How well do first-principles methods describe Na2ZnBr4 (Pnma)?

Volume
- calculated, r2SCANh: 29.71 Å³/atom
- calculated, PET-OMat-S (machine-learned potential): 31.4 Å³/atom
- calculated, PBEsol: 29.42 Å³/atom
- calculated, r2SCAN: 29.46 Å³/atom
- calculated, HSE06: 30.82 Å³/atom
- calculated, r2SCAN+rVV10: 28.67 Å³/atom
- lab: 29.81 Å³/atom (diffraction)